Within HSE, delafossite CuInO2 (temperature: 300, grain: 50) is found to have a HSE06 BTE lattice thermal conductivity κL in the best-conducting direction at 300 K of 42.03 W/mK, an isotropic average of κl at 300 K in the absence of isotopic disorder (HSE06 Boltzmann transport calculation) of 32.64 W/mK, a fraction of the scattering of heat-carrying phonons arising from four-phonon (4ph) processes in an HSE06 Boltzmann transport calculation at 300 K of 7.5 %, a mean free path above which phonons carry half of the heat at 300 K (Boltzmann transport, HSE06) of 182.5 nm, a lattice thermal conductivity along the a axis at 300 K from the Boltzmann transport equation with HSE06 of 26.91 W/mK and a lattice thermal conductivity κb at 300 K from HSE06 BTE calculations of 26.91 W/mK.

monoclinic Sc4N3 (scandium nitride) [C2/c, No. 15] (spin-orbit: if heavy) was studied in phonons alone in r²SCAN, at 300 K, where its r2SCAN electron-phonon resistivity at 300 K, SOC-corrected where applicable equals 28.17 micro-ohm cm and its conduction-electron mean free path at 300 K calculated with r2SCAN plus any correction for spin-orbit interaction equals 8.1 nm.

Ba2SmMoO6 [C2/m] was studied in r²SCAN+U, where its shear modulus G equals 42 GPa and its Young's modulus E equals 115 GPa.

Within r²SCAN, monoclinic MgHgSb2 (magnesium mercury antimonide) [P21/c, No. 14] is found to have a density of 6.71 g/cm^3, an energy above the lowest-energy combination of other phases of 76 meV atom⁻¹ and a cohesive energy Ec of 1.96 eV/atom.

hexagonal Y3N2Cl [P63/mmc, No. 194] was studied in r²SCAN, where its bulk modulus equals 104 GPa.

orthorhombic MgV2S4 (magnesium vanadium sulfide) [Pnnm, No. 58] was studied in r²SCAN, where its bulk modulus equals 68 GPa.

rock-salt ScN [Fm-3m, No. 225] (carriers: holes, per-atom: 0.1) was studied in r²SCAN, where its r2SCAN superconducting transition temperature at a doping of 0.1 holes per atom equals 0.0 K, its Tc (anisotropic, r2SCAN, 0.1 holes/atom) equals 0.0 K, its e-ph coupling parameter for 0.1 doped holes per atom using the r²SCAN functional equals 0.20 and its r2SCAN ωln for hole doping of 0.1 per atom equals 46.9 meV.

Measurements on Dy2O3 (Ia-3) find a band gap of 4.9 eV (optical edge). C-type Dy2O3 was studied in HSE (remark: 4f levels left out), where its theoretical minimum vertical gap between the valence and conduction bands equals 5.50 eV.

Within r²SCAN, rhombohedral PbNb2O6 (lead niobium oxide) [R3m, No. 160] is found to have an enthalpy of formation of -2.55 eV/atom.

Within r²SCAN, orthorhombic Y2ZrO5 (yttrium zirconium oxide) [Cmcm, No. 63] (temperature: 300) is found to have a c-axis phonon thermal conductivity κph at T = 300 K (Boltzmann transport equation, r²SCAN meta-GGA) of 13.53 W/mK.

Within r²SCAN, a (110) slab of orthorhombic CdTiN2 (cadmium titanium nitride) [Pna21, No. 33] is found to have an ionization potential of 4.51 eV.

Within r²SCAN with the gap of HSE06, with independent particles, monoclinic BaLa2TiO6 (barium lanthanum titanium oxide) [Pc, No. 7] is found to have a highest principal refractive index n_max (λ → ∞) of 2.11 and an E0 (Wemple-DiDomenico model) of 8.7 eV.